DFT results

At the rev-vdW-DF2 level, NiCl2 [R-3m, No. 166] (keeping the NiBr2 lattice) shows a maximum local spin moment of 1.446 μB. In experiments on unstrained NiCl2 (R-3m), the ordered moment is 2.11 μB (for Ni).